DFT results

We ran PBEsol on In3Ga3As4Bi2 in P3m1, #156 and found that its bulk modulus is 50 GPa. When SnGe4C in I-4m2, #119 (at 3 GPa) is calculated with mBEEF, the volume is 19.8 Å3/atom. When Ru2CoNi2 in C2/m is calculated with MACE-MPA-0 (machine-learned potential), the volume is 12.4 Å3/atom. When Ba2ZrTiS6 in Fm-3m is calculated with TM, the theoretical smallest valence-to-conduction band gap at the same k-point is 0.149 eV. When Ba2PbF6 in Immm (+1.6% biaxial strain in the (010) plane) is calculated with SevenNet-l3i5+D3(BJ) (machine-learned potential) (remark: without LO-TO splitting), the highest phonon wavenumber at q = 0 (without LO–TO splitting) is 301 1/cm. We ran r²SCAN on Rb2ZrCl4Br2 in I4/mmm, #139 and found that its density is 3.309 g/cm^3, its ⟨d_NN⟩ is 2.773 angstrom, its unit-cell edge length a is 7.335 angstrom, its c is 10.52 angstrom and its average distance from the Zr site to its 6 nearest neighbors is 2.526 angstrom. When ScYSe3 in P2_1/m, #11 is calculated with PBEsol, the electron effective mass m* is 0.83 mₑ. When Sc2AlGaN4 in R3m, #160 is calculated with r²SCAN, the electron effective mass m* is 0.42 mₑ. When Li4CuNBrCl in Imm2 is calculated with PBEsol (remark: doubtful), the electron effective mass m* is 0.44 mₑ. We ran optPBE-vdW on MgScPt in I4mm, #107 and found that its direction-averaged resistivity scaling figure of merit (ρ_0λ) is 19.73 10⁻¹⁶ Ω m², its in-plane ρλ product is 16.61 10⁻¹⁶ Ω m², its c-axis resistivity scaling figure of merit (ρ_0λ) is 31.61 10⁻¹⁶ Ω m², its Poisson's ratio from the Hill-averaged bulk and shear moduli is 0.316, its aggregate compressional wave velocity V_P is 4.067 km/s and its S-wave velocity of the polycrystalline material is 2.111 km/s. When Zr3Si4C7 in R3m, #160 is calculated with SevenNet-0 (machine-learned potential), the c44 is 31.32 GPa, the Poisson's ratio from the Hill-averaged bulk and shear moduli is 0.357, the aggregate compressional wave velocity V_P is 7.844 km/s, the S-wave velocity of the polycrystalline material is 3.695 km/s and the Debye temperature from elastic constants is 527.9 K. We ran PBEsol on LaLu2Zn in P4mm, #99 and found that its density is 8.824 g/cm^3, its ⟨d_NN⟩ is 3.117 angstrom, its unit-cell edge length a is 3.493 angstrom, its c is 8.547 angstrom and its mean distance between the Lu site and its first-shell neighbors is 3.383 angstrom. We ran PET-OMat-S+D3(BJ) (machine-learned potential) on CdO (cadmium oxide) in R3m, #160 (remark: without LO-TO splitting) and found that its highest phonon wavenumber at q = 0 (without LO–TO splitting) is 446 1/cm. When CdO (rocksalt, Fm-3m) is measured, the highest zone-centre phonon is 262 cm⁻¹ (infrared measurements). When Al3BP4 in R3m, #160 (with the lattice vectors of Al3BAs4) is calculated with rev-vdW-DF2, the theoretical energy band gap is 0.86 eV. When BaPd2Si in R-3m, #166 is calculated with PBEsol, the wavenumber of the lowest-lying optical phonon at the Brillouin zone centre (negative if imaginary) is 59.74 1/cm, the basal-plane resistivity due to electron-phonon scattering at room temperature is 12.29 μΩ·cm, the ρ_c (phonon-limited, 300 K) is 118.8 μΩ·cm, the electron-phonon coupling strength λ is 0.479 and the electronic MFP λ_e (T = 300 K) is 6.486 nm. When In2AuAlSb2P2 in P1, #1 (with the lattice vectors of In2GaAlSb2P2) is calculated with HSE06, the DOS within ~0.2 eV of E_F is 0.504 states/eV per atom.